KNaCu2Se2 in P-3m1, biaxially strained by -3% in the (0001) plane by r2SCAN meta-GGA => volume 21 Å³ per atom
Al2PSb in R3m by DFT (PBEsol) => volume 25 Å³ per atom
Fr2AsOCl4F in I4mm by HSE06 hybrid DFT => volume 31 Å³ per atom
Bi12SnO20 in I23, -1.2% axial strain in the [111] direction by HSE06 hybrid DFT => volume 16 Å³ per atom
AgInCl4 in I-4, at 3 gigapascals by DFT (PBEsol) => volume 24 Å³ per atom
Hf2Nb2In in I4/mmm by r2SCAN+SOC => volume 20 Å³ per atom
BaLaCuS2Se in Cmcm by r2SCAN meta-GGA => volume 27 Å³ per atom
In3Al2N4Sb in R3m by PET-MAD-S 1.6 (machine-learned potential) => volume 16 Å³ per atom
BeZnTeS in Cm by PET-OMAD-S (machine-learned potential) => volume 20 Å³ per atom
IrIn6 in P4/mmm, biaxially strained by +3% in the (110) plane by HISS => volume 24 Å³ per atom
MnGa2SO3 in P1 by DFT (PBEsol) (remark: not the ground state) => volume 15 Å³ per atom
delafossite LaCuO2 in R-3m, +1.2% biaxial strain in the (0001) plane by HSE06 hybrid DFT => volume 18 Å³ per atom [measured: unstrained LaCuO2 (R-3m): volume 18.10 Å³/atom (diffraction)]
Ag6TeSe6 in R-3m by r2SCAN meta-GGA => volume 24 Å³ per atom
MgCd2ZnTe4 in Pmm2 by HSE12 => volume 33 Å³ per atom
Zn2HfO4 in C2/m, biaxially strained by -0.5% in the (010) plane by r2SCAN+D3(BJ)-ATM => volume 12 Å³ per atom
Cu4AlGaS6 in Cm, biaxially strained by +2.4% in the (001) plane by HISS => volume 19 Å³ per atom
Lu2Co2Al in Immm by r2SCAN meta-GGA => volume 17 Å³ per atom
GaBr2I in P-1, at 4 gigapascals by rVV10 => volume 29 Å³ per atom
CSbO3 in R-3m by r2SCAN+D3(BJ) => volume 13 Å³ per atom
Ag3AuSe2 in R32, -2% axial strain in the [11-20] direction by HSE06 hybrid DFT => volume 23 Å³ per atom [measured: unstrained Ag3AuSe2 (I4132): volume 20.62 Å³/atom (diffraction)]
InGaP2 in P3m1, at 0.5 gigapascals by DFT (PBEsol) => volume 22 Å³ per atom
MoN2 in P63/mmc, +0.8% uniaxial strain along [1-100] by optB86b-vdW => volume 9 Å³ per atom
LuCu4In in F-43m, +2.4% biaxial strain in the (001) plane by PET-MAD-S 1.6 (machine-learned potential) => volume 15 Å³ per atom
Zr3Ti3Ge2As in P-62m, biaxially strained by +1% in the (0001) plane by r2SCAN+D3(BJ) => volume 18 Å³ per atom